Within LAK, LaAu (space group Pnma) is found to have a unit-cell parameter a of 7.769 Å, a lattice constant b of 5.015 Å and a length of lattice vector c of 6.061 Å. In the lab, it shows a = 7.605 Å (single crystal, 295 K, single-crystal X-ray diffraction, on the paper's own axes).

HgF (space group I4/mmm) was studied in PBE0, where its cell volume per atom equals 19.8 Å³ per atom. Experiment gives it a volume of 18.25 Å³/atom (diffraction).

Within MS2, B1 LaS is found to have a heat of formation of -2.30 eV per atom. Experiment gives LaS (Fm-3m) a formation enthalpy of -455 kJ/mol, or -2.36 eV/atom (298 K, thermochemical tables).

Within r2SCANh, Cs2PdSe8 (space group I41/acd) is found to have a heat of formation of -0.61 eV per atom.